Simulation summary

[rVV10] cubic SnBaO3: bulk modulus = 136 GPa [observed: bulk modulus 145.8 GPa (polycrystal, 95% dense, ultrasonic pulse-echo)]
[revPBE] antifluorite Mg2Sn in Fm-3m: bulk modulus = 39 GPa [observed: bulk modulus 41.3 GPa (Voigt average from measured stiffnesses)]
[revPBE] VTbO4 in #141: bulk modulus = 117 GPa [observed: bulk modulus 122 GPa (zircon, powder, 300 K, high-pressure synchrotron XRD)]
[HSE06] NdB6 in #221: bulk modulus = 183 GPa [observed: bulk modulus 205 GPa (single crystal, 200 K, ultrasonic)]
[r²SCAN, Reuss's bound at 300 K] CdSiP2 chalcopyrite: bulk modulus = 81 GPa [observed: bulk modulus 97 GPa (chalcopyrite)]
[RPBE, Reuss's bound, as under hydrostatic pressure] clinopyroxene MgCaSi2O6: bulk modulus = 80 GPa [observed: bulk modulus 114 GPa (298 K, adiabatic)]
[AM05] akermanite MgCa2Si2O7: bulk modulus = 86 GPa [observed: bulk modulus 93.5 GPa (powder, synchrotron X-ray diffraction)]
[PBE0] tetragonal WB: bulk modulus = 375 GPa [observed: bulk modulus 381 GPa (powder, radial X-ray diffraction in a diamond anvil cell to 36 GPa)]